- hafnium tin oxide (HfSnO4) [Cmmm], -0.8% biaxial strain in the (100) plane: PET-OMat-S (machine-learned potential) E_strain 2.589 meV per atom, mean in-plane normal stress in the tension-positive convention -4.158 GPa
- cubic perovskite SrTaO3: DFT-PBE bulk modulus B_0 184 GPa
- InB2Sb3 [P3m1], at 1.5 GPa: DFT-PBEsol N(E) within ~0.2 eV of E_F 0.354 states/eV per atom
- molybdenum cobalt platinum silicide (Mo2CoPtSi2) [R-3m]: DFT-PBEsol formation enthalpy 0.13 eV atom⁻¹
- zinc blende GaAs: PET-OMat-S+D3(BJ) (machine-learned potential) volume per atom 23.0 A^3/atom [observed: volume = 22.59 Å³/atom (diffraction)]
- zirconium molybdenum nitride (ZrMoN2) [R-3m]: DFT-r2SCAN N(E) within ~0.2 eV of E_F 0.516 states/eV per atom, average Fermi velocity 4.820 10⁵ m/s
- lead hafnium tin oxide (Pb3HfSn2O9) [P4/mmm]: DFT-PBEsol volume per atom 13.6 A^3/atom
- Fe3Co2Ni [Cmmm]: PET-OMat-S (machine-learned potential) volume per atom 11.4 A^3/atom